Calculated properties

r2SCAN meta-GGA run on Ni2O4Sc in I4_1/a, tetragonal finished: computed least direct gap = 0.83 eV
DFT (PBE) run on GeO6Si2 in C2, monoclinic finished: net magnetic moment = 0.0 μB per atom
DFT-LDA run on BeMnO2 in P-4m2, tetragonal, compare: mixture finished: volume in LDA = 8.46 Å³ per atom, formation energy in LDA = -2.163 eV per atom, largest moment on an atom in LDA = 3.00 μB
r2SCAN+U run on Rh2O3 in R-3c finished: computed band gap = 1.0 eV [observed: band gap 1.4 eV (I)]
r2SCAN+U run on F12Li2Mn3 in R-3, rhombohedral (remark: the magnetic order is undecided) finished: net magnetic moment = 0.6 μB per atom
r2SCAN meta-GGA run on HfMoO7Te in P2_1/c, monoclinic, non-spin-polarized finished: volume = 15 Å³ per atom
r2SCAN meta-GGA run on CsFrSe2 in R3m, rhombohedral finished: density = 4.38 g/cm³, energy above competing phases = 56 meV/atom
HSE06 hybrid DFT run on K2S3Ti in Cmcm, orthorhombic finished: computed least direct gap = 2.10 eV
r2SCAN meta-GGA run on double perovskite Ba2EuO6Sb finished: computed band gap = 0.4 eV
DFT (PBE) run on CrVO4-type vanadium(III) phosphate finished: largest atomic moment = 1.46 μB, magnetisation = 0.00 T, lead of parallel spins over the best other order = -46 meV per magnetic atom [observed: ordered moment 0.8 μB (for V, 2 K, neutron powder diffraction)]
r2SCAN+rVV10 run on Fe2PbSe4 in I4/m, tetragonal finished: largest atomic moment = 3.28 μB, magnetisation = 0.00 T, lead of parallel spins over the best other order = -481.4 meV per magnetic atom
r2SCAN+rVV10 run on As2Mg2Sr in P-3m1, trigonal finished: volume = 25 Å³ per atom
HSE06 hybrid DFT run on Ba2LaSbO6 in Fm-3m finished: computed band gap = 5.9 eV
derived from the RPA on formation and cohesion (on r2SCAN's orbitals) run on Li2AgSn in Fm-3m finished: formation energy per Li atom by the RPA = -0.58 eV
r2SCAN+rVV10 run on AuPtRbSe2 in Cmcm, orthorhombic finished: computed band gap = 1.5 eV
r2SCAN meta-GGA run on kesterite CZTSe in I-4, tetragonal finished: computed least direct gap = 0.08 eV [observed: band gap 1.0 eV (tetragonal)]
PBE+U run on Ni7O8 in Fm-3m, cubic finished: net magnetic moment = 0.0 μB per atom
r2SCAN0 run on LiAlO2 (lithium aluminate) in P6_3mc, hexagonal finished: net magnetic moment = 0.0 μB per atom
r2SCAN meta-GGA run on O4W2Zn in Fd-3m, cubic finished: largest atomic moment = 0.73 μB, magnetisation = 0.00 T, size of the spin polarisation at Fermi level = 0.0 %, lead of parallel spins over the best other order = -97 meV per magnetic atom
r2SCAN meta-GGA run on CsNaFe2O4 in C2221 finished: volume = 17 Å³ per atom
r2SCAN meta-GGA run on BC2F2LiO4 in Cmcm, orthorhombic finished: density = 2.11 g/cm³, energy above competing phases = 81 meV/atom, cohesive energy = 5.63 eV/atom
HSE06 hybrid DFT run on CuAuIBr in Cmme finished: computed least direct gap = 1.93 eV
DFT (PBE) run on B6ReTa2 in P-6m2, hexagonal finished: formation energy = -0.6 eV per atom
r2SCAN meta-GGA run on CuLi2O3 in P3_112, trigonal finished: density = 4.28 g/cm³, energy above competing phases = 80 meV/atom, cohesive energy = 3.88 eV/atom